TaWMo2P4 (tantalum tungsten molybdenum phosphide) (space group Amm2, no. 38) was studied in DFT (PBE) (remark: doubtful: it includes the strain energy of another functional's geometry), where its enthalpy of formation equals -0.66 eV atom⁻¹.

Within DFT (PBE), the (110) surface of LiPd2Cu (space group Fm-3m) (10.6 Å film) is found to have a surface formation energy of 1.21 J m-2.

Within DFT (PBE), antimony at a substitutional site in S (elemental sulfur) (space group P3_121, no. 152) (site fraction 1/27) is found to have a net spin magnetic moment per cell of 1 μ_B and a maximum atom-resolved spin moment of 0.310 μ_B.

A (100) slab of TiZrGe2Si2 (space group C2, no. 5) (slab thickness = 8.7 Å) was studied in DFT (PBEsol), where its density of states within about 0.2 eV of the Fermi energy equals 0.518 states/eV per atom.

Within DFT (r2SCAN), AlB2-type MnB2 (space group P6/mmm) is found to have a density of states within about 0.4 eV of the Fermi energy of 0.146 states/eV per atom and a maximum atom-resolved spin moment of 3.049 μ_B. Experiment gives it an ordered moment of 2.6 μB (powder, for Mn, neutron diffraction).

Hafnium at the zirconium position (site 1 of 2) in ZrSiC2 (space group P3m1, no. 156) (site fraction 1/8) was studied in DFT (r2SCAN) (remark: doubtful), where its substitutional energy equals -0.24 eV.

SnSi2O6 (space group C222, no. 21) was studied in DFT (LDA), where its cell volume per atom equals 15.9 Å³ per atom.

Within DFT (PBEsol), a (100) slab of Pb6S5Se (space group C2/m, no. 12) (slab thickness = 6.3 Å) is found to have a calculated electronic band gap of 0.00 eV.